Calculated properties

Crystal & Space group & System & Method & Remark & Result & experimental value \\
\hline
Hg2SeTe & P3m1 & Mn substituting for Hg (next to 1 Se and 3 Te), 1 in 18 & PBE0 & - & calculated width of the largest electronic gap close to E_F 1.128 eV; calculated occupied-unoccupied gap 1.128 eV; largest atomic spin magnetic moment 4.371 Bohr magnetons & - \\
CuO & P42/mmc & (101) surface, 5.1 Å film & DFT-PBE & - & vacuum work function 5.62 eV & CuO (C2/c): work function = 5.34 eV (photoemission) \\
Ga5AlN3As3 & Pm & - & PET-MAD-S 1.6 (machine-learned potential) & - & V/N 16.3 Å^3/atom & - \\
orthorhombic germanium selenide & - & - & DFT-HSE06 & - & calculated E_g (direct) 1.450 eV & smallest direct gap = 1.15 eV (single crystal, room-temperature absorption) \\
rutile vanadium dioxide & P4_2/mnm & - & SevenNet-l3i5 (machine-learned potential) & doubtful: it relaxed to a cell whose proportions differ from the given one's by over 8% & V/N 10.3 Å^3/atom & volume = 9.77 Å³/atom (diffraction) \\
monoclinic Y2TaNbO8 & C2 & Hf_Y center (site 1 of 2), substituted fraction x = 1/4 & DFT-PBE & doubtful & largest atomic spin magnetic moment 0.659 Bohr magnetons & - \\
rhombohedral zinc zirconate (11-20) & R3c & 5.3 Å thick layer & DFT-PBEsol & - & calculated band gap 2.92 eV & - \\
tetragonal Si2CGe (110) & I-42d & 8.8 Å thick layer & rev-vdW-DF2 & - & ionization potential (IP) 4.96 eV & - \\